Calculated properties

Task: estimate the r2SCAN result for rock-salt FNa.
Answer: E_form -2.98 eV per atom
Experimentally, FNa (Fm-3m) has a formation enthalpy of -136.3 kcal/mol (NaCl structure, 298 K).

Task: estimate the r²SCAN, corrected for spin-orbit coupling result for NaO3Os (space group Pnma, #62).
Answer: E_form -1.44 eV per atom

Q: What does PBE0 give for BiCu3S3 (space group P212121)?
A: The a is 6.778 Å, the cell parameter along the b axis is 7.936 Å and the length of lattice vector c is 10.365 Å.
Experimentally, BiCu3S3 (P212121) has a = 6.706 Å (300 K, powder XRD, on the paper's own axes).

Task: estimate the HSE06 result for monoclinic LaO4P.
Answer: theoretical minimum direct band gap 7.57 eV
When it is measured, the optical gap is 8.0 eV (host exciton creation energy near 10 K).

Q: What does PBE give for lacunar spinel AlS8V4 (space group F-43m, #216)?
A: The a is 9.686 Å.
Measurements on AlS8V4 (F-43m) find a = 9.656 Å (X-ray powder diffraction).

Q: What does r²SCANh give for Cu3KS2 (space group C2/m, #12) (structure relaxed at the r²SCAN level)?
A: The theoretical E_gap is 1.43 eV.
Measurements on it find a band gap of 1.46 eV (powder, UV-vis absorption).

Q: What does r2SCAN give for cubic vacancy-ordered double perovskite I6Rb2Te?
A: The a is 11.776 Å.

Task: estimate the PBEsol result for Au2Ti (space group I4/mmm, #139).
Answer: E_form -0.49 eV per atom

Task: estimate the PBE result for higher manganese silicide Mn15Si26.
Answer: a 5.491 Å and length of lattice vector c 65.028 Å
In experiments on it, a = 5.525 Å (298 K).

Task: estimate the BEEF-vdW result for CoSb2O6 (space group P42/mnm).
Answer: E_form -1.23 eV per atom

Task: estimate the PBE result for cubic Laves phase Ir2Nd.
Answer: E_form -0.68 eV per atom
When Ir2Nd (Fd-3m) is measured, the formation enthalpy is -203 kJ/mol (give or take 0.016, by direct synthesis calorimetry).

Q: What does HSEsol give for IrS2 (space group Pnma)?
A: The a is 19.581 Å, the cell parameter along the b axis is 3.550 Å and the length of lattice vector c is 5.579 Å.
In experiments on IrS2 (Pnma), a = 19.791, b = 3.567, c = 5.624 Å (diffraction, on the paper's own axes).

Q: What does optB86b-vdW give for B1 CdO?
A: The cell volume per atom is 13.1 Å3/atom.
When it is measured, the volume is 12.94 Å³/atom (diffraction).

Q: What does vdW-DF3-opt2 give for PtTe (space group R-3m, #166)?
A: The cell volume per atom is 23.1 Å3/atom.
Measurements on it find a volume of 22.65 Å³/atom (diffraction).

Task: estimate the OFR2 result for Cr (space group Im-3m).
Answer: bulk modulus B0 156 GPa
Measurements on it find a bulk modulus of 162 GPa (bcc, polycrystal).

Q: What does OFR2 give for inverse Heusler CoFe2Ga?
A: The a is 5.658 Å.

Q: What does r²SCAN+D4 give for SiU3 (space group I4/mcm, #140)?
A: The cell volume per atom is 18.9 Å3/atom.
In experiments on SiU3 (I4/mcm), the volume is 19.77 Å³/atom (diffraction).

Q: What does an optimally tuned hybrid with spin-orbit coupling give for CsO6ScSe2 (space group Pnma, #62) (structure relaxed at the r²SCAN level)?
A: The theoretical E_gap is 7.05 eV.
As measured, it has an optical gap of 5.2 eV (298 K, UV-vis diffuse reflectance).

Q: What does B3LYP give for Ba3ClInS4 (space group I4/mcm, #140)?
A: The theoretical E_gap is 4.27 eV.

Task: estimate the PBEsol result for L21 GaMnNi2.
Answer: cell volume per atom 11.6 Å3/atom

Q: What does HSE06+D3 give for EuGe3Ir (space group I4mm, #107)?
A: The a is 4.363 Å and the length of lattice vector c is 9.919 Å.
In the lab, it shows a = 4.43, c = 10.041 Å (tetragonal BaNiSn3-type, powder XRD).

Task: estimate the B3LYP result for cubic Cl3CsPb (space group Pm-3m, #221).
Answer: theoretical E_gap 3.47 eV

Q: What does r²SCAN+D4 give for delafossite CuGaO2 (remark: the highest polar mode's)?
A: The ωTO(Γ) is 630 1/cm.

Q: What does PBE0 give for HT-CoLiO2?
A: The theoretical minimum direct band gap is 5.15 eV.